- Al2InScO6 (R3): GGA-PBEsol average high-frequency dielectric constant 4.214, directionally averaged long-wavelength refractive index 2.053, extraordinary minus ordinary refractive index -0.071
- Al2LuLaO6 (Imm2): GGA-PBEsol average high-frequency dielectric constant 4.461, directionally averaged long-wavelength refractive index 2.112
- Nb2Ag2N3F3 (C2): GGA-PBEsol (remark: doubtful) average high-frequency dielectric constant 8.819, directionally averaged long-wavelength refractive index 2.970
- Al2Ga4PN5 (C2): r²SCAN average high-frequency dielectric constant 6.003, directionally averaged long-wavelength refractive index 2.450
- TiHf2Pb3O9 (P3m1): GGA-PBEsol average high-frequency dielectric constant 6.577, directionally averaged long-wavelength refractive index 2.565, extraordinary minus ordinary refractive index -0.070
- CuAu-ordered Al0.5Ga0.5N: PBEsol+D3(BJ)-ATM average high-frequency dielectric constant 5.179 [observed: Al0.5Ga0.5N (alloy, P63mc): electronic permittivity = 4.4 (film, in the basal plane, infrared ellipsometry)]
- K2CsCl3 (C2/m): DFT-LDA average high-frequency dielectric constant 2.939, directionally averaged long-wavelength refractive index 1.714
- NaLi3C2O6 (C2/m): GGA-PBEsol average high-frequency dielectric constant 2.467, directionally averaged long-wavelength refractive index 1.571
- cubic SrTiO3 (Pm-3m): GGA-PBE average high-frequency dielectric constant 6.335, directionally averaged long-wavelength refractive index 2.517, extraordinary minus ordinary refractive index 0.000 [observed: electronic permittivity = 5.1 (cubic perovskite, single crystal, ellipsometry), refractive index = 2.38 (cubic, at 656.3 nm); SrTiO3 (phase not stated): size of the birefringence = 0.0024 (single crystal, fully 18O-substituted, approximate low-temperature maximum, under 1.40 kV/cm along [110], rotating analyzer)]
- caesium hexafluoroplatinate(IV) (Cs2PtF6) (Fm-3m): GGA-PBEsol average high-frequency dielectric constant 2.326, directionally averaged long-wavelength refractive index 1.525, extraordinary minus ordinary refractive index 0.000 [observed: Cs2PtF6 (P-3m1): refractive index = 1.568 (powder, at 589 nm, in the basal plane, grain immersion in white light)]
- AlB3N4 (Amm2): GGA-PBEsol average high-frequency dielectric constant 4.754, directionally averaged long-wavelength refractive index 2.180
- In5GaP6 (P31m): GGA-PBE (remark: doubtful) average high-frequency dielectric constant 11.85, directionally averaged long-wavelength refractive index 3.442
- Mg6P3BrCl2 (R32): GGA-PBEsol (remark: doubtful) average high-frequency dielectric constant 5.560, directionally averaged long-wavelength refractive index 2.358
- caesium chloride (CsCl) (Pm-3m): DFT-LDA average high-frequency dielectric constant 3.164, directionally averaged long-wavelength refractive index 1.779, extraordinary minus ordinary refractive index 0.000 [observed: electronic permittivity = 2.6 (CsCl type, infrared reflectivity oscillator fit), refractive index = 1.712 (cubic, single crystal, at 300 nm, 298 K)]
- GeTiO3 (P4mm): GGA-PBE average high-frequency dielectric constant 5.802, directionally averaged long-wavelength refractive index 2.409
- NaCl-type caesium hydride: GGA-PBEsol average high-frequency dielectric constant 3.295
- PtLiNaH4 (I-4m2): GGA-PBEsol average high-frequency dielectric constant 4.014, directionally averaged long-wavelength refractive index 2.003, extraordinary minus ordinary refractive index -0.037
- B3 silver monobromide: r²SCAN+D3(BJ) average high-frequency dielectric constant 4.046, directionally averaged long-wavelength refractive index 2.012, extraordinary minus ordinary refractive index 0.000 [observed: AgBr (Fm-3m): electronic permittivity = 4.6 (table mostly at 300 K), refractive index = 2.2 (at 10000 nm)]
- half-Heusler lithium zinc arsenide (F-43m): GGA-PBEsol (remark: doubtful) average high-frequency dielectric constant 13.46, directionally averaged long-wavelength refractive index 3.670
- CdCaC2O6 (R-3): GGA-PBEsol average high-frequency dielectric constant 3.080, directionally averaged long-wavelength refractive index 1.755, extraordinary minus ordinary refractive index -0.230
- TiGeN2O (Cc): GGA-PBEsol average high-frequency dielectric constant 4.914, directionally averaged long-wavelength refractive index 2.217
- silver tetrafluoroaurate (AgAuF4) (I4/mcm): GGA-PBEsol (remark: doubtful) average high-frequency dielectric constant 5.197, directionally averaged long-wavelength refractive index 2.280
- InSc2YN4 (I-4m2): GGA-PBEsol (remark: doubtful) average high-frequency dielectric constant 10.66